Formula  Space group  Case  Functional  Remark  Calculated bandgap energy [eV]  expt.
C14H16Ag2N6O8  No. 2  -  B3LYP  -  4.52  -
Cu2ZnGeS2Se2  P1  on the lattice of Cu2ZnSnS2Se2  PBEsol  doubtful: the gap is so narrow that the bands may be crossed or inverted  0.10  Cu2ZnGeS2Se2 (alloy, I-4): band gap = 1.69 eV (film, external quantum efficiency edge)
Kr  No. 225  8 GPa  HSE06+D3  -  9.31  Kr (solid, Fm-3m) at ambient pressure: band gap = 11.61 eV
Pb2HfSe4  No. 139  -  r2SCAN  -  0.70  -
MgGe2  No. 191  -  MS-B86bl  -  0.00  -
Cs3Rb2CuSbAs  No. 160  -  PBEsol+D3(BJ)  -  0.69  -
Fe3CoPdMn  P3m1  -  vdW-DF2  -  0.00  -
CdGaAsSe  No. 160  -  M06-SX  -  1.09  -
Sr2RhPt3Si4  No. 115  -  HSE06  -  0.00  -
BaSrPCl  No. 160  -  GLLB-SC  -  3.23  -
GaAl4P2As3  No. 160  -  HSE06  -  1.95  -
Ba3SrGe2O6  No. 164  keeping the Ba3SrSn2O6 lattice  DD-RSH-CAM+SOC  -  3.92  -
InGaCdO4  R3m  -  r2SCAN  -  1.19  -
MgZnLa2In2  Immm  -  PBEsol  -  0.00  -
Ga3AlN4  Cm  -  HSE06@PBE  -  3.71  Al0.25Ga0.75N (alloy): optical gap = 4.2 eV (film, nanostructure, 10 K, approximate absorption edge, waveguide layer in GaN quantum dot heterostructure, photoluminescence excitation)
LiLuO2  No. 141  under biaxial strain of +0.75% in the (110) plane  HSE06  -  5.67  -
YRu3AlSn  P63/mmc  +2.4% biaxial strain in the (0001) plane  HSE06  -  0.00  -
TiNbW2Al12  No. 47  -  HSE06  -  0.00  -
Cr2Ru3Cu  No. 123  -  PBEsol  -  0.00  -
AgAl2S4  No. 111  +1.5% biaxial strain in (001), no Poisson relaxation  N12  -  0.00  -
Ti2N2O  No. 12  keeping the Zr2N2O lattice  HSE06  -  2.07  -
SO2Cl2  Fdd2  at 2 GPa  r²SCAN+D3(BJ)  doubtful: it relaxed to a cell whose proportions differ from the given one's by over 8%  4.42  -
C8H20AsLiO4  No. 15  -  mTASK  -  2.41  -
Pb2Pt2SSe3  No. 99  -  optB88-vdW  -  0.00  -